| formula | symmetry | case | experimental value | theory | remark | result |
|---|---|---|---|---|---|---|
| TiCo2Sn | P4/mmm | (110) surface, 4.3 Å film | - | DFT (LDA) | doubtful: it includes the strain energy of another functional's geometry | specific surface energy 1.39 J m-2 |
| TiIrCoGe | I-4m2 | (100) surface, 7.7 Å film | - | DFT-r2SCAN | - | specific surface energy 2.38 J m-2 |
| B4As3P | P6_3mc, No. 186 | - | - | Hartree-Fock | - | calculated band gap 7.34 eV |
| Y2SiSe | R-3m, No. 166 | (11-20) slab, 8.1 Å film | - | DFT (LDA) | - | near-Fermi-level density of states (DOS, window half-width ≈ 0.2 eV) 0.467 states/eV per atom |
| 2H delafossite copper aluminum dioxide | - | Zr-on-Cu substitution (ZrCu), 1 in 8 | - | r2SCAN0 | doubtful: the moment doesn't fit the electron count, so bands are partly filled on this k-mesh | calculated widest band gap in the vicinity of the Fermi level 0.700 eV; calculated E_gap (HOMO-LUMO) 0.000 eV; total magnetic moment per cell 1.221 Bohr magnetons; largest local spin magnetic moment μ_spin 0.397 Bohr magnetons |
| W3MoCrN5 | P3m1 | Zr substituting for W (site 2 of 3), 1 in 12 | - | PET-OMAD-S (machine-learned potential) | - | energy of substitution -3.49 eV |
| Ni5CuAl4 | P4/mmm, No. 123 | (110) slab, 8.1 Å film | - | DFT-r2SCAN | - | calculated band gap 0.00 eV |
| SrY2Al9 | R-3m, No. 166 | Ba-on-Sr substitution (BaSr), 1 in 4 | - | DFT-HSE06 | - | near-Fermi-level density of states (DOS, window half-width ≈ 0.4 eV) 0.363 states/eV per atom |
| TiTaNb | P3m1, No. 156 | - | - | DFT-r2SCAN | - | lattice constant a 4.639 Å; lattice parameter c 2.847 Å |
| Mo3Cr4 | I4/mmm, No. 139 | (110) slab, 10.5 Å film | - | HISS | - | calculated band gap 0.00 eV |
| ordered Cd0.2Zn0.8Se0.7S0.1Te0.2 | C2, No. 5 | - | - | DFT-PBEsol | - | hole effective mass mh* harmonically averaged over directions 0.519 m₀; formation energy referenced to the Imm2 phases of CdZn4Se4Te and CdZn4S4Te 2.110 meV per atom |
| diboron trioxide-II | - | - | B2O3 (P3121): volume 9.05 Å³/atom (diffraction) | DFT-PBEsol | - | atomic volume 7.5 A^3/atom |
| ZnPS3 | P-1, No. 2 | nanosheet, 1 layer | - | PET-OMat-S+D3(BJ) (machine-learned potential) | - | cleaving energy 0.30 J m-2 |
| Rb4NiO4 | C2/m, No. 12 | - | - | r2SCAN+rVV10 | - | calculated band gap 0.25 eV |
| TaMoB | Cmcm | (001) surface, 7.9 Å film | - | rev-vdW-DF2 | - | near-Fermi-level density of states (DOS, window half-width ≈ 0.2 eV) 0.705 states/eV per atom |
| CaZnGe | P6_3/mmc, No. 194 | (11-20) slab, 8.5 Å film | - | HSE12 | - | calculated minimum vertical band gap 0.753 eV |
| ZrTaW2C4 | P2_1/m, No. 11 | - | - | DFT-r2SCAN | - | atomic volume 11.2 A^3/atom |
| AgTl2CrCl6 | C2/m, No. 12 | (010) slab, 13.8 Å film | - | DFT-PBEsol | - | specific surface energy 0.19 J m-2 |
| palmierite-type Ba3Nb2O8 | R-3m | Br substituting for O (2-fold site), 1 in 16 | - | DFT (LDA) | - | calculated widest band gap in the vicinity of the Fermi level 4.023 eV; calculated E_gap (HOMO-LUMO) 0.000 eV |
| Hf3TaS2Te5Se | Pm, No. 6 | - | - | rVV10 | - | atomic volume 27.9 A^3/atom |
| Mo3CP | Cmcm | - | - | DFT-r2SCAN | - | formation energy per atom -0.28 eV per atom |
| La3Rh2In3 | C2/m, No. 12 | (010) slab, 4.8 Å film | - | DFT-PBEsol | - | near-Fermi-level density of states (DOS, window half-width ≈ 0.2 eV) 0.960 states/eV per atom |
| Y2AsSb | P63/mmc | (11-20) surface, 4.2 Å film | - | DFT-r2SCAN | - | electron affinity χ 4.05 eV |
| CaLaPt4In2 | P-6m2 | (11-20) surface, 6.9 Å film | - | HISS | - | WF 3.65 eV |
| ordered VZn1.5Hg0.5Ga | Fmmm, No. 69 | - | - | DFT-HSE06 | - | polycrystalline longitudinal sound velocity 4.920 km/s; transverse wave speed cT in a polycrystalline solid 2.770 km/s; Debye temperature from elastic constants 373.1 K |
| TiSe | P-6m2 | (11-20) surface, 10.1 Å film | - | SevenNet-l3i5 (machine-learned potential) | - | specific surface energy 0.89 J m-2 |
| Fe5NiAl6 | Cmmm, No. 65 | - | - | PET-OMat-S (machine-learned potential) | - | formation energy per atom -0.39 eV per atom |
| Sc2NiIn | P4/mmm | (110) surface, 11.2 Å film | - | DFT-r2SCAN | - | avg. NN distance rNN 2.731 Å; slab thickness d between the centres of the outermost atoms 9.299 Å; minimum interatomic distance 2.473 Å |
| ordered Ga0.4Al0.6Sb0.8P0.2 | Cm, No. 8 | - | - | DFT-HSE06 | - | formation energy per atom -0.30 eV per atom |
| yttrium monocarbide | C2/m, No. 12 | - | - | vdW-DF-cx | - | near-Fermi-level density of states (DOS, window half-width ≈ 0.2 eV) 0.588 states/eV per atom |
| Cs2PdH4 | P42/mnm | neutral H interstitial, 28-atom cell, from the pure elements | - | DFT-r2SCAN | - | energy of formation 0.81 eV |
| Ta2WMn | - | (100)-oriented slab, about 9 Å thick ({110} on the underlying cubic axes), with Re for the outermost Mn | - | HSE12s+SOC | - | WF 4.99 eV |